formula; space group; case; functional; remark; result; experimental value
CuCdAlSe3; Cm; -; revTPSS; doubtful; mh* (harmonic average over directions) 0.241 m0; -
Ti4CrN4; I4/m; -; DFT (PBEsol); without LO-TO splitting; top zone-centre optical mode 686 cm^-1; -
ZnCN2 (zinc cyanamide); R-3m; -2% [1-100] uniaxial strain; r2SCAN+rVV10; -; average volume per atom 10.4 Å³/atom; unstrained ZnCN2 (I-42d): volume = 13.16 Å³/atom (293 K, diffraction)
CsK2Au3Sb2; R-3m; -; PET-OMat-S (machine-learned potential); -; compression modulus 15 GPa; -
C8H2Cl4O4; C2/m; at a pressure of 3 GPa; HSE06+D3; doubtful; mh* (harmonic average over directions) 3.901 m0; -
InB3N4; Amm2; (010) biaxial strain, ε = -0.75%; B1WC; -; calculated band gap 1.85 eV; -
Pb3F4Br2; P-3m1; -; MS2; doubtful: it includes the strain energy of another functional's geometry; formation enthalpy -1.76 eV atom⁻¹; -
C10H4N2S2; P-1; at 2 GPa; r2SCAN+D3(BJ); -; average volume per atom 11.1 Å³/atom; C10H4N2S2 (P-1) at ambient pressure: volume = 12.78 Å³/atom (173 K, diffraction)